Computed values

SevenNet-0 (machine-learned potential) gives behierite (BO4Ta) a volume of 9.1 Å³/atom. Experiment gives it a volume of 8.82 Å³/atom (diffraction).
PET-OMat-S+D3(BJ) (machine-learned potential) gives C (carbon) (space group #227) (+2% isotropic strain within the (110) plane) (remark: without LO-TO splitting) a highest zone-center phonon frequency of 1257 cm-1. Measurements on unstrained C (diamond, Fd-3m) find a highest zone-centre phonon of 1332 cm⁻¹ (single crystal, T2g, Raman).